| crystal | space group | case | method | remark | calculated band gap [eV] | observed |
|---|---|---|---|---|---|---|
| KBiO$_{2}$ | R$\bar{3}$m | - | HSE06@PBE | - | 1.88 | - |
| VSi$_{3}$ | Pm$\bar{3}$n | in the VGe$_{3}$ lattice | DFT-PBEsol | - | 0.00 | - |
| CuMn$_{4}$AlSe$_{8}$ | F$\bar{4}$3m | - | DFT (LDA) | - | 0.00 | - |
| Sc$_{4}$YN$_{5}$ | R$\bar{3}$m | - | LDA (VWN) | - | 0.00 | - |
| CsBiF$_{6}$ | R$\bar{3}$ | -1% (0001) biaxial strain | HSE06@PBE | - | 5.09 | - |
| AgLiNb$_{2}$O$_{6}$ | R3 | in the NaLiNb$_{2}$O$_{6}$ lattice | HSE06@PBE | - | 4.27 | - |
| CuBiO$_{2}$ | P4mm | - | DFT (r2SCAN) | - | 0.00 | - |
| Cd4SeTe3 | Pmm2 | - | HSE06@PBE | - | 1.20 | - |
| SbB5N6 | P-6m2 | - | hybrid DFT (HSE06) | - | 0.00 | - |
| TeO2 | Pmc21 | - | GW (G0W0 from PBE) | - | 4.27 | TeO2 (α, P41212): optical gap = 3.75 eV |
| BiSbSe$_{3}$ | Cm | - | r2SCAN+D3(BJ) | - | 0.43 | - |
| In$_{5}$P$_{3}$As$_{2}$ | R3m | - | DFT-PBEsol | doubtful: the gap is so narrow that the bands may be crossed or inverted | 0.03 | In5P3As2 (alloy, F-43m): band gap = 0.93 eV (film, 4 K, photoluminescence) |
| Al$_{2}$AsSb | P$\bar{4}$m2 | - | rSCAN | - | 1.07 | - |
| NaScTe$_{2}$ | I4/mcm | pressure: 1 GPa | PBE0 | - | 2.21 | NaScTe2 (R-3m) at ambient pressure: band gap = 1.2 eV (powder, optical absorption) |
| TiPtSi | F$\bar{4}$3m | - | DFT-PBE | - | 0.90 | - |
| ZnSnSb2 | I-42d | at 1 GPa | DFT (r2SCAN) | - | 0.28 | ZnSnSb2 (I-42d) at ambient pressure: band gap = 0.4 eV |